First-principles data

MoIr2Si [P4/mmm]
functional: r2SCAN
volume: 13.8 Å³ per atom

Fe(SCN)2 [C2/m]
functional: r²SCAN+rVV10
hole mass (along a): 3.8 m_e
hole mass (along b): 19 m_e
hole mass (normal to the ab plane): 37 m_e

SnFe3Nb2 [P6_3/mmc]
functional: r2SCAN
shear modulus: 70.0 GPa
Young's modulus: 183 GPa
Poisson ratio: 0.31
density: 8.59 g/cm³
hydrostatic bulk modulus: 157 GPa
universal anisotropy index: 0.29

Nb2Te3O11 [P21212]
functional: r2SCAN
mean Bader charge (Nb): 2.90 e
mean Bader charge (Te): 2.47 e
mean Bader charge (O): -1.20 e

NiCdBaF6 [P-31c]
functional: r²SCAN+U
nearest neighbours (Ni–F): 2.02 Å
nearest neighbours (Cd–F): 2.23 Å
nearest neighbours (Ba–F): 2.61 Å

cobalt(III) phosphate (CoPO4) [Pna2_1]
functional: r²SCAN+U
largest spin moment within a sphere: 2.89 μB
mean spin splitting in the top 1 eV of filled states: 0.017 eV
mean spin splitting in the bottom 1 eV of empty states: 0.005 eV
best other order less best altermagnet: 3.1 meV per magnetic atom
measured: CoPO4 (Pnma): ordered moment = 3.1 μB (for Co, neutron powder diffraction)

Cs3In2I5Br2 [I4/mmm]
functional: r²SCAN+rVV10
electrons per atom (filled shells, Cs 5p): 6.0
band centre from the Fermi level (filled shells, Cs 5p): -9.19 eV
electrons per atom (filled shells, In 5s): 1.4
band centre from the Fermi level (filled shells, In 5s): -4.86 eV
electrons per atom (filled shells, In 5p): 1.5
electrons per atom (filled shells, I 5p): 5.4

Zn2Au2Mg [I4/mmm]
functional: r2SCAN
volume: 17.4 Å³ per atom